[PBE+rVV10L] SnV3Ge4 [P-43m]: formation energy = 0.76 eV per atom
[PET-MAD-S 1.6 (machine-learned potential)] ordered Mg0.75Cd0.125Zn0.125O [P4/mmm], biaxial ε_∥ = -0.75%, (001) plane: energy relative to the unstrained cell = 1.128 meV/atom, mean in-plane stress, positive in tension = -2.467 GPa
[DFT (PBEsol)] BaZnC2O6 [R-3m]: calculated band gap = 2.98 eV
[r2SCAN meta-GGA] Nb2CN [Pm], biaxially strained by -3% in the (100) plane, cell otherwise fixed: density of states within about 0.4 eV of the Fermi level = 0.344 states/eV per atom, energy relative to the unstrained cell = 47.35 meV/atom, mean in-plane stress, positive in tension = -24.59 GPa
[EAM (force field)] Ni3Pb2 [R-3m] (remark: without LO-TO splitting): highest zone-center phonon = 229 cm⁻¹
[SevenNet-l3i5 (machine-learned potential)] ordered LiTa0.5Nb0.5O3 [P4/mmm]: volume = 12.5 Å³ per atom
[rev-vdW-DF2] ZnSnN2 [P3m1], fixed MnSnN2 cell: density of states within about 0.2 eV of the Fermi level = 0.124 states/eV per atom
[DFT (PBEsol)] TiReS4, nanosheet, in-plane strain: +0.75%, biaxial: mean distance to the nearest neighbour = 2.377 Å, height between the outermost atoms = 3.063 Å, shortest distance from Ti to its first shell of neighbours = 2.385 Å, longest distance from Ti to its first shell of neighbours = 2.457 Å
[DFT (PBE)] Fe3Co3Ni4 [P4mm]: density of states within about 0.2 eV of the Fermi level = 0.819 states/eV per atom, spin polarisation near the Fermi level = -58.70 %, largest spin moment on one atom = 2.649 μB
[DFT (PBE)] orthorhombic perovskite LaInO3: volume = 14.5 Å³ per atom; vs measured: volume 13.97 Å³/atom (295 K, diffraction)
[MACE-MPA-0 (machine-learned potential)] Hg7SSe6 [Imm2]: bulk modulus = 40 GPa
[PBE0] ordered In0.5Ga0.5As [P3m1]: calculated band gap = 1.05 eV; vs measured: In0.5Ga0.5As (alloy): band gap 0.8 eV (polycrystal, 100 K, direct, n = 5e16 to 2.5e18 cm-3, photoconductivity)
[DFT (PBEsol)] rutile VO2 [P42/mnm], +2.25% biaxial strain in the (110) plane: volume = 10.0 Å³ per atom; vs measured: unstrained VO2 (P42/mnm): volume 9.77 Å³/atom (diffraction)
[rev-vdW-DF2] PbHfCO [P3m1]: density = 9.254 g/cm³, mean distance to the nearest neighbour = 2.161 Å, lattice constant a = 3.675 Å, lattice constant c = 6.347 Å, mean distance from the Hf site to its 4 nearest neighbours = 2.147 Å
[optB88-vdW] SrScCu10 [P6/mmm], +3% uniaxial strain along [0001]: density of states within about 0.4 eV of the Fermi level = 0.498 states/eV per atom
[SevenNet-0 (machine-learned potential)] Mg2Bi [P6/mmm] (remark: doubtful: it relaxed to a cell whose proportions differ from the given one's by over 8%): lowest optical phonon at the zone centre (negative if imaginary) = -106.6 cm⁻¹
[DFT (PBE)] rutile-type MgH2: lattice constant a = 4.518 Å, lattice constant c = 3.014 Å, density = 1.421 g/cm³, mean distance to the nearest neighbour = 1.945 Å, shortest distance from Mg to its first shell of neighbours = 1.945 Å, longest distance from Mg to its first shell of neighbours = 1.958 Å; vs measured: a = 4.501, c = 3.01 Å (α, rutile), density 1.45 g/cm³ (tetragonal, 298 K)
[r2SCAN meta-GGA] SnSi4C2Ge3 [Cm], +2% uniaxial strain along [001]: density of states within about 0.2 eV of the Fermi level = 0.107 states/eV per atom
[DFT (PBEsol)] MgN2 [I4/mmm]: lowest optical phonon at the zone centre (negative if imaginary) = 182.6 cm⁻¹
[PET-OMat-S (machine-learned potential)] Co3Ge2S2 [R-3m], +2.4% uniaxial strain along [0001]: energy relative to the unstrained cell = 4.119 meV/atom, uniaxial stress, positive in tension = 3.877 GPa
[DFT-LDA] CsHgSbSe3 [Cmc2_1], biaxial ε_∥ = +2%, (100) plane: electron effective mass = 0.21 electron masses
[HSE06@PBE] Sb2SeTe2, nanosheet, in-plane strain: +1.5%, biaxial (remark: doubtful): calculated smallest direct gap = 1.309 eV
[DFT-LDA] TiMoP [Pmn2_1], biaxial ε_∥ = -1.2%, (001) plane: calculated band gap = 0.00 eV
[PBE+U] AuVO2 [Ama2]: formation energy = -1.70 eV per atom